- ordered W0.8Mo0.2 (0001) surface (R-3m), slab thickness = 18.2 Å: AM05 calculated band gap Eg 0.00 eV
- Y2O3 (0 1 0) surface (Pbcn), slab thickness = 5.8 Å: PBE calculated band gap Eg 2.69 eV [measured: bulk Y2O3 (Ia-3): band gap 5.5 eV]
- BiP6 (P-1): rev-vdW-DF2 calculated band gap Eg 0.00 eV
- Ga3AlN4 (Cm): PBEsol calculated band gap Eg 2.54 eV [measured: Ga3AlN4 (alloy, P63mc): band gap 3.95 eV (film, 106 nm, 300 K, spectroscopic ellipsometry)]